Q: What does PET-OMAD-S (machine-learned potential) give for WZr2SnS8 (C2/m)?
A: The E_form is -0.98 eV per atom.

Q: What does DFT-PBEsol give for YAuCs₂I₆ (#123) (remark: doubtful: it includes the strain energy of another functional's geometry)?
A: The E_form is -1.46 eV per atom.

Q: What does DFT-PBEsol give for Ti3CN2 (C2/m)?
A: The E_form is -1.64 eV per atom.

Q: What does DFT-PBE give for SiC₃O₈ (#156)?
A: The E_form is -1.08 eV per atom.

Task: estimate the DFT-r2SCAN result for Ba2HfPbO6 (P4/mmm) (remark: doubtful: it includes the strain energy of another functional's geometry).
Answer: E_form -2.83 eV per atom

Q: What does DFT-PBE give for L21 Co₂FeGe?
A: The E_form is -0.16 eV per atom.
Experiment gives it a formation enthalpy of -46 kJ/mol (give or take 0.022, at 298 K, by direct synthesis calorimetry).

Q: What does PBE+D3(BJ) give for GaInS₂ (#187)?
A: The E_form is -0.65 eV per atom.

Q: What does PET-MAD-S 1.6 (machine-learned potential) give for AuIrTi₆ (#200)?
A: The E_form is -0.52 eV per atom.

Q: What does DFT (LDA) give for Ag3Cu3Sn2 (Pmm2)?
A: The E_form is 0.07 eV per atom.

Q: What does MACE-MPA-0 (machine-learned potential) give for CsCl-type HgMn (remark: not the ground state)?
A: The E_form is 0.29 eV per atom.
Measurements on it find a formation enthalpy of -1 kcal/mol.

Task: estimate the PET-OMat-S (machine-learned potential) result for Ag2MnSi (Fm-3m).
Answer: E_form 0.25 eV per atom

Task: estimate the DFT (LDA) result for 4H-SnS2 (P63mc).
Answer: E_form -0.54 eV per atom
When SnS2 (P-3m1) is measured, the formation enthalpy is -40 kcal/mol (298 K).

Q: What does DFT-PBEsol give for A15 vanadium-gallium (#223) (remark: doubtful: it includes the strain energy of another functional's geometry)?
A: The E_form is -0.19 eV per atom.

Task: estimate the PET-OMat-S (machine-learned potential) result for In₄AsSb₃ (#215).
Answer: E_form -0.13 eV per atom

Q: What does SevenNet-l3i5 (machine-learned potential) give for GeZrO₄ (#115)?
A: The E_form is -2.22 eV per atom.

Task: estimate the optB88-vdW result for SiTe3S (Cm) (remark: doubtful: it includes the strain energy of another functional's geometry).
Answer: E_form 0.04 eV per atom

Task: estimate the DFT-PBE result for InAlN2 (Cm).
Answer: E_form -0.54 eV per atom

Task: estimate the optB88-vdW result for ZnAu₂SiH₈ (#156) (remark: doubtful: it includes the strain energy of another functional's geometry).
Answer: E_form 0.43 eV per atom

Task: estimate the PBE+U result for KFe3F10 (Pma2).
Answer: E_form -2.70 eV per atom

Task: estimate the PET-OMat-S (machine-learned potential) result for Sn₃Si₅ (#6).
Answer: E_form 0.19 eV per atom

Task: estimate the vdW-DF-cx result for HgBe₃S₂Te₂ (#160).
Answer: E_form -0.42 eV per atom

Q: What does RPBE give for SiGe (#166) (remark: doubtful: it includes the strain energy of another functional's geometry)?
A: The E_form is 0.03 eV per atom.

Task: estimate the MACE-MPA-0 (machine-learned potential) result for WGeSi (#99).
Answer: E_form -0.14 eV per atom

Task: estimate the DFT-r2SCAN result for Al₂Co (#164) (remark: doubtful: it includes the strain energy of another functional's geometry).
Answer: E_form -0.18 eV per atom